Simulation summary

Experimentally, IrAl (Pm-3m) has a formation enthalpy of -185 kJ/mol (give or take 0.018, by direct synthesis calorimetry). Calculations on B2 IrAl with r2SCAN+rVV10 (remark: doubtful: it includes the strain energy of another functional's geometry) yield a formation enthalpy of -1.05 eV/atom. With DFT-PBE, we obtain for TiGeCSi in P3m1 (remark: doubtful: it includes the strain energy of another functional's geometry) a formation enthalpy of -0.01 eV/atom. Calculations on vanadium(IV) sulfide (VS2) in P-3m1 with DFT (LDA) yield a DOS within ~0.4 eV of E_F of 0.587 states/eV per atom. With DFT-PBE, we obtain for RuRhAgAl (110) in F-43m (4.4 Å slab) a calculated band gap of 0.00 eV. Calculations on Sr2Cu6P5 in I4/mmm with DFT-PBE yield a DOS within ~0.4 eV of E_F of 0.223 states/eV per atom. With LAK, we obtain for Te substituting for I in Ca3PI3 in I4132 (1 in 12) a total spin magnetic moment of the cell of 1 μ_B and a largest local spin magnetic moment μ_spin of 0.277 μ_B. With rev-vdW-DF2, we obtain for a sheet of Sn2SeTe in P21/m (1 layer) an ionisation energy of 4.38 eV. Calculations on the (001) surface of MnP-type CrP in Pnma (5.9 Å film) with DFT-PBE yield a specific surface energy of 2.10 J/m^2. With DFT-PBEsol, we obtain for GeSb2Se4 in R-3m a DOS within ~0.4 eV of E_F of 0.418 states/eV per atom. Experimentally, Ta (Im-3m) has a mean surface energy of 2.5 J/m² (solid at melting point). Calculations on the (110) surface of Ta in Im-3m (21.1 Å film) with DFT-PBEsol (remark: doubtful: it includes the strain energy of another functional's geometry) yield a specific surface energy of 2.55 J/m^2. With PET-MAD-S 1.6 (machine-learned potential), we obtain for Lu3Sc2N5 in R-3m a bulk modulus B_0 of 176 GPa. Calculations on Al substituting for Zn in CsCl-type LaZn in Pm-3m (1 in 16) with vdW-DF2 yield a DOS within ~0.4 eV of E_F of 0.933 states/eV per atom.